crystal & space group & case & functional & remark & result & experimental value \\
\hline
Au2In6Sn & P-3m1 & P3m1 site ordering, fraction of unlike pairs = 33% & DFT (r2SCAN) & - & ΔEf -0.19 eV atom⁻¹ & - \\
HfSiO4 & I4_1md & under an applied pressure of 15 GPa & DFT (PBE) & - & direction-averaged hole mass mh (harmonic mean) 1.661 mₑ & - \\
Sc5InN6 & P2/m & - & DFT (PBE) & - & mean atomic volume 11.7 Å³ per atom & - \\
Ge3Hf3N8 & P-6 & - & DFT (PBEsol) & - & direction-averaged hole mass mh (harmonic mean) 1.278 mₑ & - \\
Cu2AlGaO4 & P-3m1 & - & SevenNet-0 (machine-learned potential) & - & mean atomic volume 10.8 Å³ per atom & - \\
RuCS & Pmn21 & -1.2% biaxial strain in the (100) plane & DFT (PBE) & - & lattice parameter a 2.877 Å; b-axis lattice constant 5.375 Å; c-axis lattice parameter 4.537 Å; D_calc 6.871 g/cm³; mean nearest-neighbour distance 1.851 Å; shortest S–neighbor distance in the first coordination shell 1.756 Å & - \\
In2Ga2Se3Te & P3m1 & strained +3.6% in shear between [11-20] and [0001] & DFT-LDA & - & theoretical E_gap 0.00 eV & - \\
MoSi4C5 & P3m1 & +0.8% [11-20] uniaxial strain & DFT (PBEsol) & - & theoretical E_gap 0.00 eV & - \\
cubic perovskite BaTiO3 & - & initialized in Pm-3m symmetry & DFT (PBE) & - & ΔE (vs. P4mm phase) 11.62 meV/atom & - \\
MoFeCo2P2 & P-62m & - & SevenNet-0 (machine-learned potential) & - & G_VRH 44.60 GPa; VRH Young's modulus 123.6 GPa; elastic stiffness coefficient c11 248.2 GPa; elastic stiffness coefficient c12 181.4 GPa; elastic stiffness coefficient c13 144.6 GPa; elastic stiffness coefficient c33 209.1 GPa & - \\
CdZnS2 & P3m1 & - & PET-OMat-S (machine-learned potential) & - & mean atomic volume 23.1 Å³ per atom & - \\
Zn7Se2Te5 & R3m & -1.6% (0001) biaxial strain & DFT (PBE) & - & lattice parameter a 4.220 Å; c-axis lattice parameter 74.05 Å; D_calc 5.468 g/cm³; mean nearest-neighbour distance 2.574 Å; shortest Zn–neighbor distance in the first coordination shell 2.482 Å; longest Zn bond length in the first coordination shell 2.675 Å & - \\
hexagonal diamond Si & P6_3/mmc & -1% (10-10) biaxial strain & SCC-DFTB (tight binding) & - & theoretical minimum direct energy gap 1.383 eV & unstrained Si (diamond, Fd-3m): smallest direct gap 3.3 eV (300 K) \\
BaSrZr2O6 & P4/mmm & - & BLYP & - & mean atomic volume 15.3 Å³ per atom & - \\
Hf4TiN5 & I4/mmm & - & DFT (r2SCAN) & - & electronic density of states near the Fermi level (within about 0.2 eV) 0.336 states/eV per atom & - \\
Au2Cu & P-3m1 & - & SevenNet-l3i5 (machine-learned potential) & - & mean atomic volume 16.3 Å³ per atom & - \\
PbSnI6 & R3 & - & PBE+D3(BJ) & - & lattice parameter a 7.557 Å; c-axis lattice parameter 19.78 Å; D_calc 5.537 g/cm³; mean nearest-neighbour distance 2.949 Å & - \\
PtNiGeSi & Pm & - & AM05 & - & electronic density of states near the Fermi level (within about 0.2 eV) 0.364 states/eV per atom & - \\
SnHfSi2O8 & Cmmm & - & DFT (PBEsol) & doubtful: it includes the strain energy of another functional's geometry & ΔEf -2.61 eV atom⁻¹ & - \\
AuCu5Sn6 & P-3m1 & -1.5% [0001] uniaxial strain & AM05 & - & mean atomic volume 19.0 Å³ per atom & - \\
AlIn2GaO6 & R3 & - & r2SCANh & - & theoretical minimum direct energy gap 3.562 eV & - \\
orthorhombic PbF2 & - & +1.2% (001) biaxial strain & PET-OMAD-S (machine-learned potential) & - & mean atomic volume 16.0 Å³ per atom & unstrained PbF2 (Pnma): volume 15.91 Å³/atom (diffraction) \\
LiInHf2O6 & Pmm2 & at 6 GPa & rev-vdW-DF2 & - & me* 0.50 mₑ & - \\
Ga3AlAs2Sb2 & R3m & +1.5% (0001) biaxial strain & DFT (PBE) & - & mean atomic volume 27.6 Å³ per atom & - \\